First-principles data

| crystal | symmetry | case | theory | remark | result | experimental value |
|---|---|---|---|---|---|---|
| ordered Sc0.75Al0.25N | No. 139 | 2.5 GPa | HSE12s | - | calculated minimum direct band gap 1.558 eV | - |
| scandium gallium aluminum nitride ScGaAlN3 | No. 156 | - | M06-SX | - | calculated electronic band gap 2.87 eV | - |
| 3R-molybdenum disulfide | - | +2% strain applied along the [1-100] axis | rVV10 | - | volume 18.6 Å3/atom | unstrained MoS2 (R3m): volume 17.73 Å³/atom (diffraction) |
| CuGeP2 | No. 122 | - | r2SCAN+SOC | - | electronic density of states near the Fermi level (within about 0.2 eV) 0.491 states/eV per atom | - |
| BaZn2O3 | Immm | - | HLE17 | - | me* 0.35 m_e | - |
| rhodium nickel silicide RhNiSi2 | No. 99 | - | GGA-PBEsol | - | wavenumber of the lowest-lying optical phonon at the Brillouin zone centre (negative if imaginary) 165.0 1/cm | - |
| HfPdGeSi | No. 31 | - | r2SCAN+D3(BJ)-ATM | - | volume 17.2 Å3/atom | - |
| AuPS2 | No. 8 | uniaxial ε_[001] = +2.4%, ε⊥ = 0 | rVV10 | - | wavenumber of the lowest-lying optical phonon at the Brillouin zone centre (negative if imaginary) 82.71 1/cm | - |
| Ga4NP2As | No. 6 | - | PET-MAD-S 1.6 (machine-learned potential) | - | E_f -0.36 eV atom⁻¹ | - |
| Ga3BP4 | R3m | +1% uniaxial strain along [0001] | r²SCAN | - | volume 18.2 Å3/atom | - |
| K2NiF4-type dicalcium silicate | - | (100) plane strained biaxially by +3%, remaining dimensions unchanged | HSE06+BSE | - | RI at 589 nm (incl. excitons) 1.969 | unstrained Ca2SiO4 (larnite): refractive index 1.715 (at 589 nm, single tabulated value) |
| ordered Mg0.75Zn0.25S | No. 166 | constrained to the Mg3ZnSe4 lattice | GGA-PBEsol | - | wavenumber of the lowest-lying optical phonon at the Brillouin zone centre (negative if imaginary) -65.63 1/cm | - |
| intermetallic VNi5 | No. 189 | - | r²SCAN | without LO-TO splitting | highest-frequency Γ mode without LO–TO splitting 311 1/cm | - |
| scandium dioxide (ScO2) | No. 12 | +3% strain applied along the [100] axis | r2SCAN0 | - | calculated minimum direct band gap 6.483 eV | - |
| Ga3AlPN3 | No. 6 | - | GGA-PBEsol | - | E_f -0.55 eV atom⁻¹ | - |
| PbSn2ZnS4 | Cm | - | HSE | - | incompressibility 26 GPa | - |